With r2SCAN+SOC, we obtain for Au₁₂Pd₃Mg [P4/mmm, no. 123] a DOS near E_F (about ±0.4 eV) of 0.316 states/eV per atom.

With r2SCAN, we obtain for Sn5Ge11 [Cm] a unit-cell parameter a of 7.303 Å, a b of 4.217 Å and a unit-cell edge length c of 27.77 Å.

With PBEsol, we obtain for a neutral vanadium-on-Nb antisite defect in VNbO₅ [C2, no. 5] (28-site supercell, all Δμ = 0 relative to the elemental phases) (remark: doubtful) an E_f of 2.1 eV.

With HISS, we obtain for the (100) surface of Pd7SnGe2 [I4/mmm] (6.0 Å film) (remark: doubtful: it includes the strain energy of another functional's geometry) a γ_surf of 1.2 J m-2.

Calculations on the (110) facet of cobalt pyrovanadate [C2/m, no. 12] (9.8 Å thick) with PBEsol yield a DOS near E_F (about ±0.2 eV) of 0.574 states/eV per atom, a spin polarization around the Fermi energy of -100 % and a largest local spin magnetic moment μ_spin of 2.442 Bohr magnetons.

Calculations on δ′-niobium nitride with r2SCAN yield an average volume per atom of 11 Å3/atom. Experiment gives NbN (P63/mmc) a volume of 10.55 Å³/atom (diffraction).

Calculations on the (101) facet of TaZr₂Ge₂ [P4/mbm, no. 127] (9.9 Å thick) with PBEsol yield a γ_surf of 2.4 J m-2.

With optPBE-vdW, we obtain for a neutral Ir-on-Ga antisite in Zr4IrGa [P4/mcc] (24-atom cell) a DOS near E_F (about ±0.4 eV) of 1.245 states/eV per atom.

With r2SCAN, we obtain for the (001) facet of CuBa₂P₂O₈ [C2/m, no. 12] (13.2 Å thick) (remark: not the ground state) a γ_surf of 0.4 J m-2.

Calculations on the (100) facet of ZnRb₂AsH [P2₁/m, no. 11] (13.4 Å thick) with BEEF-vdW (remark: doubtful: it includes the strain energy of another functional's geometry) yield a γ_surf of 0.2 J m-2.

With r2SCAN, we obtain for substitutional Re on the Mo site (Re_Mo) in MoW₃V₃ [P-1, no. 2] (sublattice concentration 1/4) a unit-cell parameter a of 5.133 Å, a b of 6.704 Å, a unit-cell edge length c of 6.711 Å, a mean distance between the dopant and its 8 nearest neighbours of 2.666 Å and a volume change per atom of -0.272 %.

Calculations on SnCa₂Ba₄GeTe₈ [C2/m, no. 12] with r2SCAN (remark: doubtful) yield a direction-averaged hole mass m_h (harmonic mean) of 0.695 m_0.

With r2SCAN+rVV10, we obtain for a neutral O-site vacancy (V_O) (site 1 of 2) in Ti₂FeLiO₆ [R3, no. 146] (40-atom simulation cell) (remark: not the ground state) a cell spin magnetic moment of 18 Bohr magnetons and a largest local spin magnetic moment μ_spin of 3.979 Bohr magnetons.

Calculations on a neutral Ti-on-Ni antisite in HfTiNi4 [F-43m] (24-atom cell) with r2SCAN yield a DOS near E_F (about ±0.4 eV) of 0.974 states/eV per atom.

With HSE06, we obtain for ReTl₂Cl₆ [Fm-3m, no. 225] (remark: not the ground state) a theoretical energy band gap of 2.7 eV.

With HSE06, we obtain for the (110) facet of MnMg₁₃ [C2/m, no. 12] (14.2 Å thick) (remark: not the ground state; doubtful) a spin polarization around the Fermi energy of -1.80 %.

With HSE06, we obtain for substitutional Pb on the Zn site (Pb_Zn) in orthorhombic perovskite zinc metagermanate (sublattice concentration 1/8) a theoretical maximum bandgap in the neighbourhood of the Fermi energy of 1.960 eV and a theoretical HOMO-LUMO energy gap ΔE_HL of 1.960 eV.

With HSEsol, we obtain for the (010) facet of Ni₅Mn [Cmmm, no. 65] (15.7 Å thick) a theoretical energy band gap of 0.0 eV.

Calculations on Ca substituting for K in KAuCdSe2 [P-1] (1 in 6) with r2SCAN (remark: doubtful: it includes the strain energy of another functional's geometry) yield a substitution energy E_sub of 0.1 eV.

With HSE06+D3, we obtain for a nanosheet of Li₂TeCl₆ [P-31m, no. 162] (number of layers: 2) a mean NN distance of 2.520 Å, a thickness between the outermost atoms of 8.849 Å and an avg. interlayer spacing of 5.998 Å.

With PET-OMat-S (machine-learned potential), we obtain for the (010) facet of SnZnY₂ [P2₁/m, no. 11] (8.4 Å thick) a γ_surf of 1.0 J m-2.

Calculations on a neutral Mg-on-Zn antisite defect (Mg_Zn) in Zn₃CoMg₂ [R-3m, no. 166] (24-atom simulation cell) with SCAN yield a DOS near E_F (about ±0.4 eV) of 0.451 states/eV per atom.

With PBEsol, we obtain for Fe₄Cs₂Sb₃P [Amm2, no. 38] a formation enthalpy of -0.1 eV/atom.

Calculations on the (101) facet of Sn₄AuCo [P4/mmm, no. 123] (14.8 Å thick) with PBEsol yield a DOS near E_F (about ±0.2 eV) of 0.548 states/eV per atom.

Calculations on P substituting for S (site 4 of 4) in Zr2CoS4 [Cm] (25% P) with r2SCAN yield a DOS near E_F (about ±0.4 eV) of 0.237 states/eV per atom, a spin polarization around the Fermi energy of -45.00 %, a cell spin magnetic moment of 2.026 Bohr magnetons and a largest local spin magnetic moment μ_spin of 1.885 Bohr magnetons.

With PBEsol, we obtain for the (101) facet of scheelite gadolinium niobate (14.2 Å thick) a γ_surf of 1.1 J m-2.

Calculations on InCu₄La [F-43m, no. 216] with PET-OMat-S (machine-learned potential) yield a bulk modulus B_0 of 84 GPa.

Calculations on a neutral In-site vacancy (V_In) (next to 1 Ag, 12 Cu and 3 In) in In₃Cu₈Ag [Cm, no. 8] (36-site supercell, all Δμ = 0 relative to the elemental phases) with PET-OMat-S (machine-learned potential) yield an E_f of 1.2 eV.

With MVS, we obtain for the (110) facet of GaInLaCa [F-43m, no. 216] (5.3 Å thick) a DOS near E_F (about ±0.2 eV) of 1.098 states/eV per atom.

Calculations on a neutral Co interstitial (Coᵢ) in Co₂YLa [Amm2, no. 38] (28-site supercell, all Δμ = 0 relative to the elemental phases) with HSE06 (remark: doubtful: it includes the strain energy of another functional's geometry) yield an E_f of -4.9 eV.

Calculations on Sn₃Cu₂Au [P-3m1, no. 164] with r2SCAN yield an average volume per atom of 20 Å3/atom.

With PBEsol, we obtain for Nb₄TaZrN₆ [P3m1, no. 156] a DOS near E_F (about ±0.4 eV) of 0.248 states/eV per atom.